DFT results

| compound | space group | case | method | remark | result | experiment |
|---|---|---|---|---|---|---|
| Mo2NbTaP4 | Amm2, orthorhombic | +3% biaxial strain in the (001) plane, other dimensions held | PBE | - | DOS near E_F (about ±0.2 eV) 0.532 states/eV per atom; E_strained − E_unstrained 40.50 meV atom⁻¹; mean in-plane stress σ_∥ (positive = tensile) 13.42 GPa | - |
| CsCl-type MoTa | - | - | PBE | - | DOS near E_F (about ±0.2 eV) 0.636 states/eV per atom; mean Fermi velocity ⟨v_F⟩ 7.476 10⁵ m/s; isotropic shear modulus μ (Hill approximation) 82.43 GPa; isotropic Young's modulus in the Voigt–Reuss–Hill (VRH) scheme 221.8 GPa; elastic modulus C11 386.6 GPa; elastic modulus C12 165.8 GPa | - |
| GeSiN2O | Cm, monoclinic | +1.5% biaxial strain in the (001) plane | PET-OMat-S (machine-learned potential) | - | E_strained − E_unstrained 4.599 meV atom⁻¹; mean in-plane stress σ_∥ (positive = tensile) 4.099 GPa | - |
| TiSSe | - | two-dimensional (2D) nanosheet | HSE06 | - | calculated E_g 1.27 eV | - |
| Mo2WTaP4 | Amm2, orthorhombic | +2% biaxial strain in the (001) plane, other dimensions held | PBEsol | - | DOS near E_F (about ±0.2 eV) 0.471 states/eV per atom; E_strained − E_unstrained 20.32 meV atom⁻¹; mean in-plane stress σ_∥ (positive = tensile) 10.89 GPa | - |
| Ta2Nb3V2C7 | R3m, rhombohedral | -3% uniaxial strain along [0001], other dimensions held | PBEsol | - | calculated E_g 0.00 eV | - |
| Ru2CrLi | Fm-3m, cubic | +0.5% biaxial strain in the (001) plane | WC | - | calculated E_g 0.00 eV | - |
| CrSi2 | P6422 | - | MACE-MPA-0 (machine-learned potential) | - | bulk modulus B_0 206 GPa | bulk modulus = 172 GPa (single crystal) |
| cubic BaPbO3 | Pm-3m | - | PET-MAD-S 1.6 (machine-learned potential) | - | cell volume per atom 15.9 Å³/atom | BaPbO3 (C2/m): volume = 15.47 Å³/atom (diffraction) |
| CuSc2O3S | P-6m2, hexagonal | - | PET-OMat-S (machine-learned potential) | - | cell volume per atom 15.4 Å³/atom | - |
| wurtzite AlP | - | - | PBE+D3(BJ) | - | bulk modulus B_0 87 GPa | AlP (F-43m): bulk modulus = 95 GPa |
| ordered CsCl0.5Br0.5 | R-3m, rhombohedral | - | TPSS | - | calculated E_g 4.94 eV | - |
| ordered Mg0.2Zn0.8O | R-3m, rhombohedral | - | rigid-ion Morse (force field) | - | elastic modulus C44 106.1 GPa; Poisson's ratio (Voigt–Reuss–Hill average) 0.251; polycrystalline longitudinal sound velocity 7.090 km s⁻¹; polycrystalline transverse sound velocity 4.087 km s⁻¹; Debye temperature (elastic) 646.0 K | - |
| MnZnCo4S8 | F-43m | - | PBE | doubtful: the gap is so narrow that the bands may be inverted | hole eff. mass (directional harmonic avg.) 1.213 m_e | - |
| MgO | Fm-3m, cubic | at 10 GPa | PBEsol | without LO-TO splitting | maximum zone-center phonon frequency (no LO-TO splitting) 446 cm⁻¹ | MgO (rocksalt, Fm-3m) at ambient pressure: highest zone-centre phonon = 401 cm⁻¹ (powder, IR absorption) |
| MoReSSe3 | P3m1, trigonal | - | LDA (VWN) | - | magnetic moment per atom 0.00 μ_B/atom | - |